| crystal | space group | case | method | remark | ω_max(Γ) [cm^-1] | measured |
|---|---|---|---|---|---|---|
| BaRh | #194 | - | DFT (PBEsol) | without LO-TO splitting | 289 | - |
| SrNiSi2 | #166 | - | DFT (PBEsol) | without LO-TO splitting | 327 | - |
| In2AlGaSe4 | #121 | - | HISS | without LO-TO splitting | 387 | - |
| LuTaN2O | #26 | - | DFT (PBEsol) | without LO-TO splitting | 915 | - |
| CdZn3S3Se | #25 | - | r2SCAN+D3(BJ) | without LO-TO splitting | 325 | - |
| In3Al2P4Sb | R3m | - | DFT (PBEsol) | without LO-TO splitting | 425 | - |
| Mg2Pd2Al | Immm | - | HSE06 hybrid DFT | without LO-TO splitting | 372 | - |
| La5YAu4Hg2 | I4mm | - | r2SCAN meta-GGA | without LO-TO splitting | 126 | - |
| Zr2AlC MAX phase | - | - | HSE06 hybrid DFT | without LO-TO splitting | 589 | - |
| 3R-MoS2 | R3m | - | r2SCAN+D3(BJ) | without LO-TO splitting | 471 | MoS2 (P63/mmc): highest zone-centre phonon = 470 cm⁻¹ (300 K, infrared reflectivity) |
| NiSn | Cmcm | - | HSE06 hybrid DFT | without LO-TO splitting | 224 | - |
| copper(I) dicyanamide (CuC2N3) | #63 | +2% isotropic strain within the (010) plane | HSE06+D3 | without LO-TO splitting | 2496 | unstrained CuC2N3 (Cmcm): highest zone-centre phonon = 2294 cm⁻¹ (powder, Raman and infrared spectroscopy) |
| Na2RuZnC6N6 | #225 | - | MACE-MPA-0 (machine-learned potential) | without LO-TO splitting | 2159 | - |
| PbNb2GaSb2 | #115 | - | DFT (PBEsol) | without LO-TO splitting | 221 | - |
| wolframite-type InVO4 | P2/c | -1.5% biaxial strain in the (100) plane | DFT (PBEsol) | without LO-TO splitting | 814 | unstrained InVO4 (Cmcm): highest zone-centre phonon = 918 cm⁻¹ (Raman) |
| Hg4CdSeTe4 | #160 | - | DFT (PBEsol) | without LO-TO splitting | 160 | - |
| BaZrSi2O7 | C2 | - | r2SCAN+D3(BJ) | without LO-TO splitting | 982 | - |
| AgZn2GaSe4 | #121 | under uniaxial strain of +2.4% in the [110] direction | DFT (PBEsol) | without LO-TO splitting | 243 | - |
| KScO2 | P63/mmc | - | r2SCAN+D3(BJ)-ATM | without LO-TO splitting | 619 | - |
| SbNS2F6 | C2/m | at 2 GPa | PET-OMat-S+D3(BJ) (machine-learned potential) | without LO-TO splitting | 1520 | - |
| InGa4AsSb4 | #160 | - | DFT (PBEsol) | without LO-TO splitting | 242 | - |
| Al2NP | #156 | - | DFT (PBEsol) | without LO-TO splitting | 723 | - |
| In2Al2N3As | Pm | -3% biaxial strain in the (001) plane | PET-MAD-S 1.6 (machine-learned potential) | without LO-TO splitting | 691 | - |
| Ca2ZnO2ClBr | #107 | - | r2SCAN meta-GGA | without LO-TO splitting | 600 | - |